DFT results

- trigonal SrRuSbO6 [No. 149]: r2SCAN density ρ 5.27 g/cc, cohesive energy 4.93 eV atom⁻¹
- orthorhombic SnBr2 [No. 62]: HSE06 with spin-orbit coupling HSE06 band-gap energy (SOC included) 3.06 eV, HSE06 spin splitting at the valence band maximum 0.000 meV, HSE06 Rashba coefficient α_R at the VBM 0.00 eV Å, conduction-band-edge spin splitting calculated with HSE06 0.000 meV, Rashba parameter at the conduction band minimum (HSE06) 0.00 eV Å, ΔE_valley (VBM, HSE06) 0.000 meV; vs observed: band gap 3.4 eV (powder, 300 K, diffuse reflectance)
- AgPb2SbTe4 [Cmmm]: PBE density ρ 7.42 g/cc, energy relative to competing phases 51 meV atom⁻¹, cohesive energy 2.80 eV atom⁻¹, density of states at the Fermi level 0.04 per eV per atom
- tetragonal LuPt2Si2 [No. 129]: r2SCAN atomic volume 16.7 Å³ per atom; vs observed: LuPt2Si2 (I4/mmm): volume 16.67 Å³/atom (diffraction)
- Ba2AlSbO6 [Fm-3m]: DD-r2SCANH with spin-orbit coupling theoretical band gap 4.64 eV
- hexagonal SrAlSi [No. 187]: r2SCAN density ρ 3.17 g/cc, energy relative to competing phases -36 meV atom⁻¹, cohesive energy 3.82 eV atom⁻¹, density of states at the Fermi level 0.39 per eV per atom
- β-CoGa: r2SCAN density ρ 9.17 g/cc, energy relative to competing phases -13 meV atom⁻¹, cohesive energy 3.97 eV atom⁻¹, density of states at the Fermi level 0.31 per eV per atom
- monoclinic ordered Hg0.8Cd0.2O [No. 5]: HSE06+D3 theoretical band gap 1.60 eV
- orthorhombic (NH4)2B4O7·2H2O [No. 43]: r2SCAN+rVV10 atomic volume 8.4 Å³ per atom
- Tl2SrCr2O8 [R-3m]: r2SCAN density ρ 5.89 g/cc, energy relative to competing phases 2 meV atom⁻¹, cohesive energy 4.75 eV atom⁻¹
- monoclinic RbSb [No. 12]: r2SCAN+rVV10 theoretical band gap 0.00 eV; vs observed: RbSb (P212121): band gap 0.88 eV
- Ag2BaGeTe4 [I222]: r2SCAN+rVV10 magnetic moment per atom 0.00 μ_B/atom